First-principles data

1. AlInPAs [Pmm2, No. 25], under an applied pressure of 0.5 GPa: WC average volume per atom 24.1 A^3/atom
2. antifluorite Li2Te [Fm-3m], at 2 GPa: r²SCAN average volume per atom 21.5 A^3/atom; vs measured: Li2Te (Fm-3m) at ambient pressure: volume = 22.93 Å³/atom (diffraction)
3. BaCsSb4 [Pm, No. 6]: PBE average volume per atom 41.1 A^3/atom
4. TiZrBa2O6 [Fm-3m, No. 225]: PBEsol average volume per atom 13.6 A^3/atom
5. PdPtSbBi [P3m1]: PET-MAD-S 1.6 (machine-learned potential) average volume per atom 21.9 A^3/atom
6. Pd7Se2 [P21/c, No. 14], (010) biaxial strain, ε = -3.6%: PBEsol average volume per atom 15.0 A^3/atom; vs measured: unstrained Pd7Se2 (P21/c): volume = 15.45 Å³/atom (diffraction)
7. Al3PAs2 [I-4m2, No. 119], uniaxial strain ε = +0.75% along [100]: GFN1-xTB (tight binding) average volume per atom 21.6 A^3/atom
8. NbFeO4 [I-4m2, No. 119]: MACE-MPA-0 (machine-learned potential) (remark: not the ground state) average volume per atom 13.0 A^3/atom; vs measured: NbFeO4 (P2/c): volume = 10.82 Å³/atom (diffraction)
9. AlAsO4 [P3121, No. 152]: SevenNet-0 (machine-learned potential) average volume per atom 14.5 A^3/atom; vs measured: volume = 13.68 Å³/atom (diffraction)
10. Mn2SmHo2Si7 [Amm2, No. 38]: PBE average volume per atom 17.3 A^3/atom
11. rocksalt CaS: PBEsol average volume per atom 22.4 A^3/atom; vs measured: volume = 23.03 Å³/atom (diffraction)
12. rutile WO2 [P42/mnm]: PBE average volume per atom 11.3 A^3/atom; vs measured: WO2 (P21/c): volume = 11.09 Å³/atom (diffraction)